DFT results

1. CrPSe$_{4}$ in C2/m: PBEsol+DMFT computed VBM–CBM gap 0.00 eV
2. hcp argon in P6$_{3}$/mmc: HSE06+D3 computed VBM–CBM gap 10.20 eV [observed: Ar (Fm-3m): band gap 14.16 eV (limit of the j=3/2 exciton series)]
3. Ta$_{2}$Ge in I4/mmm, on the lattice of Ta2Sn: AM05 computed VBM–CBM gap 0.00 eV [observed: unstrained Ta2Ge (phase not stated): band gap 0 eV (a metal, no gap)]
4. Ni$_{8}$AuCuSn$_{2}$ in P3m1: TM computed VBM–CBM gap 0.00 eV